compound	symmetry	system	method	remark	result	experiment
amorphous In-Ga-Zn oxide (In:Ga:Zn = 2:1:1)	-	O atom (bonded to 2 In, 1 Ga and 1 Zn; 3.83 Å from the defect) at interstitial H (charge -1; as a hydroxyl; nearest metals In at 2.6 Å, In at 2.6 Å, Ga at 2.6 Å, In at 3.0 Å and In at 3.1 Å)	HSE06 on r2SCAN geometries	such values missed their lab check; a learned potential made the glass; it may ionize in a larger cell; metals trap two of the electrons, and in HSE06 such forms are almost never as stable as charge +1; includes a lasting rearrangement of the glass; the sign means little, as η is near 1	¹⁷O quadrupolar coupling constant C_Q 4.43 MHz	-
gas-phase reaction BiH2(hmds) → BiH2 + hmds	-	hmds: bis(trimethylsilyl)amido	ωB97M-V//PBE0-D3(BJ)	not checked against measurements	bond dissociation enthalpy (BDE) at 298 K 238.1 kJ mol⁻¹; reaction free energy at 298 K and 1 bar 180 kJ mol⁻¹; reaction free energy at 500 K and 1 bar 141 kJ mol⁻¹; reaction free energy at 700 K and 1 bar 103 kJ mol⁻¹	-
neutral Sc atom interacting with a neutral Hg atom in vacuum	-	lowest state found, head-on (180° c.m. scattering), c.m. energies	scalar-relativistic PBE0	not checked against measurements	minimum internuclear distance at a collision energy of 1000 eV 0.642 Å; minimum internuclear distance at a collision energy of 3000 eV 0.4546 Å	-
gaseous VI3	-	name: vanadium triiodide	ωB97M-V//ωB97X-D3(BJ)	spin-contaminated	cation energy change on optimisation from the neutral molecule's geometry -0.15 eV	-
La2Al2I	P63/mmc	-	r2SCAN	without dispersion, so weakly bound layers or chains may lie too far apart	cell length a 4.396 Å; lattice constant c 17.832 Å	a = 4.372, c = 17.605 Å
a-GaZnO (Ga:Zn = 1:5)	-	Zn atom (neighbours O at 1.96, 1.99 and 2.02 Å; H at 1.70 Å; nearest metal Zn at 2.80 Å; 1.7 Å from the defect) at interstitial H (charge -1; as H on metal; nearest metals Zn at 1.7 Å, Zn at 1.8 Å, Zn at 2.6 Å, Zn at 3.3 Å and Zn at 3.3 Å)	r2SCAN ΔSCF	not checked against measurements; a learned potential made the glass; usually not the lowest form at this charge; without the cell's charged background, about 0.2 eV higher per unit of positive charge	ΔE_B(Zn 2p) with respect to the pristine-film Zn average 0.13 eV	-
cubic gallium(III) arsenide (GaAs)	F-43m, No. 216	Ga-site Zn at the (111) ISF, charge state -1	HSE06 on r2SCAN geometries	not checked against measurements	dopant segregation energy at the site closest to the fault plane, taken from the side of the polar fault with the lower dopant energy, negative values meaning segregation is favored 0.008 eV; minimum segregation energy over sites near the planar fault, for the side of the polar fault on which the defect has the lower energy, negative if bound to the fault -0.002 eV	-
beta-gallia	C2/m, No. 12	C-N pair (C_O–N_O), charge 0, spin 1/2, on the O site with 3 Ga at a mean 1.87 Å and the O site with 3 Ga at a mean 1.87 Å, about Cs symmetry, nucleus: Ga with 5 O at 1.94 to 2.10 Å and 1 N at 2.06 Å, 2.94 Å from the atom with the most spin	HSE06	this charge is never the stable one; the isotropic part lacks core polarization	isotropic hyperfine parameter a(⁶⁹Ga) -21.5 MHz; anisotropic part (A∥ − a_iso)/2 of the ⁶⁹Ga hyperfine interaction -0.53 MHz	-
SiHF3 adsorbed on Ti5Si3(0001) exposing both Si and Ti atoms	-	-	detailed balance with unit sticking on RPBE//rev-vdW-DF2	the same calculation in rev-vdW-DF2 missed its lab check on binding energies; the program warned about an electronic state	log₁₀ of the desorption rate coefficient in s⁻¹ at 200 °C 6.4; log₁₀ of the desorption rate coefficient in s⁻¹ at 300 °C 8.3; log₁₀ of the desorption rate coefficient in s⁻¹ at 400 °C 9.5	-
reaction Ru(C6H6)(chd)(g) + 6 AlH3(N(CH3)3)(g) → RuAl6(s) + 2 C6H6(g) + 6 N(CH3)3(g) + 10 H2(g)	-	chd: 1,3-cyclohexadiene	CCSD(T) with measured sublimation enthalpies and rev-vdW-DF2's formation energy of the solid	-	ΔH_298K for the reaction -2.35 eV	-
amorphous HfO2 on amorphous SiO2	-	O atom (bonded to 3 Hf at 2.02 to 2.11 Å; 2.3 Å from the defect's centre; 1.2 Å into the amorphous HfO2 from the interface) at interstitial H (charge -1; 3.0 Å into the amorphous HfO2 from the interface) in a stack	r2SCAN ΔSCF on HSE06 geometries	atoms' shifts narrowly missed their lab check; one small model of the interface	O 1s core-level shift with respect to the mean binding energy in the interior of a-HfO2 without the defect 0.00 eV	-
aqueous cleavage of the Si-N bond of SiCl(OH)2-NHSiH3 (a cluster model of nitride with leftover Cl) by acid hydrolysis with H3O⁺	-	explicit solvation by 3 further H2O, 1 mol dm⁻³ etchant, by an associative mechanism	LC-ωPBE-D3(BJ)/SMD//B3LYP-D4	this method missed its lab check; ωB97M-V's Si-N barriers are far below those from measured etch rates	largest free energy barrier at 25 °C measured from the reactants or any preceding minimum 57.4 kJ mol⁻¹; log10 k (Eyring, per bond, k in s⁻¹, 25 °C, 1 M etchant) 2.7	-
amorphous Al2O3 with 7.2×10¹⁴ OH/cm²	-	reaction MoOF4 → MoOF3* + F* at a full inhibitor layer of aniline (bound by aniline + OH* → C6H6N* + H2O; 4.5 per nm²), 1.11 nm² supercell, gas pressure 10 Pa	transition-state theory on HSE06-D3(BJ)//r2SCAN+rVV10	not checked against measurements; from a constrained structure, not a true saddle; one patch of a glass that a learned potential made; the slab has a lower form; the top may be a constrained point on the way into the layer; with estimated vibrations	log10 of the rate constant from the adsorbed state in s⁻¹ at 400 °C 3.1	-
monoclinic hafnium dioxide	-	Ni substitutional on Hf (Ni_Hf), charge -2, spin 1, about C1 symmetry, nucleus: O with 1 Ni at 1.97 Å and 2 Hf at 1.97 to 2.06 Å, 1.97 Å from the atom with the most spin	PBEsol on HSE06 geometries	-	isotropic ¹⁷O hyperfine constant A_iso -26.0 MHz; anisotropic part b of the ¹⁷O hyperfine interaction (A∥ = a_iso + 2b) -6.99 MHz; e²qQ/h for ¹⁷O -1.60 MHz; N↑ − N↓ in the atom's Voronoi cell 0.078 electrons	-
cubic yttrium(III) oxide	Ia-3, No. 206	Mo at an interstitial site (Mo_i), μ_i = μ_i(pure element) for every species	rev-vdW-DF2 with HSE06 band edges	a lower state may be missing; not checked against measurements	formation energy with the Fermi level at midgap 3.81 eV; preferred defect charge q with the electron chemical potential at mid-gap 2 e	-
α-aluminum trifluoride	R-3c, No. 167	Mo at an interstitial site (Mo_i)	r2SCAN	the spin is unsure; a lower state may be missing	Mo local moment for q = -1 (PAW sphere) 0.93 μ_B; Mo local moment for q = -2 (PAW sphere) 1.74 μ_B	-
Sn on Ga's site near the interface of amorphous HfO2 on amorphous InGaZnO4	-	3.3 Å into the amorphous InGaZnO4 from interface 1, at a site bonded to 4 O, Fermi level at the VBM of amorphous InGaZnO4, against grey Sn and α-Ga	r2SCAN	one site in one model; includes a wider rearrangement of the stack; not converged with the cell's size; not checked against measurements	formation energy, charge state +1 -0.81 eV	-
an O vacancy near the interface of SiO2 on Si3N4	-	4.1 Å into the amorphous SiO2 from interface 2, at a site bonded to 2 Si, Fermi level at the VBM of amorphous Si3N4, against O2 molecules	HISS	one site in one model; includes a wider rearrangement of the stack; not converged with the cell's size; not checked against measurements	formation energy, charge state -2 12.15 eV	-
orthorhombic titanium monosilicide (TiSi)	Pnma, No. 62	B substitutional on Si (B_Si)	r2SCAN	not checked against measurements	E_f − E_f,min for B sites, Ti-rich limit bounded by zero native defect formation energy 0.00 eV; E_f − E_f,min for B sites, Si-rich limit bounded by zero native defect formation energy 0.93 eV; relative formation energy of B (most stable site = 0) at chemical potentials midway between the two limits 0.00 eV	-
H-terminated Si(100)-(2×1) (one H per dimer atom)	-	band of the N-C stretch of CH2 bonded to C and N (mixed with the N-C stretch of CH3 bonded to N; skeletal bend at Si bonded to N and three Si; one mode per cell) at the reacting site after the step Si-H* + Hf(NEtMe)4 → Si-NEtMe* + HfH(NEtMe)3, cell area 1.2 nm²	PBEsol	not checked against measurements; the product may have lower forms	infrared intensity per cell for polarization perpendicular to the surface 2.0 km/mol	-
hydroxylated m-ZrO2(-111) with 4.5 bridging OH/nm²	-	tricarbonyl(trimethylenemethane)ruthenium adsorbed on a full inhibitor layer of acetic acid (bound by AcOH + OH* → C2H3O2* + H2O; 4.5 per nm²), less one molecule per cell,, 1.33 nm² supercell	r2SCAN+rVV10	not checked against measurements	adsorption energy for molecular (undissociated) adsorption, negative if favorable -0.91 eV	-
gas-phase dissociation ZrCpF → ZrF + Cp	-	-	ωB97M-V//ωB97X-D3(BJ)	not checked against measurements; a ground state's spin is unsure	BDE at 0 K 4.56 eV	-
CH3CH adsorbed on TiN(100) exposing both N and Ti atoms	-	-	optB88-vdW//rev-vdW-DF2	the same calculation in rev-vdW-DF2 missed its lab check	ΔE_f [CH4(g)/H2(g) reference] 2.38 eV	-
gaseous Ru(CO)4(NMe3)⁺	-	doublet, cation of: tetracarbonyl(trimethylamine)ruthenium	ωB97X-D3(BJ)	-	Ru Hirshfeld charge 0.31 e; lowest Hirshfeld charge on any carbonyl ligand 0.07 e; highest q_Hirshfeld among the carbonyl ligands 0.09 e; Hirshfeld charge on the trimethylamine ligand 0.36 e; Hirshfeld spin density on Ru 0.65; minimum Hirshfeld spin population of an individual coordinated CO 0.05	-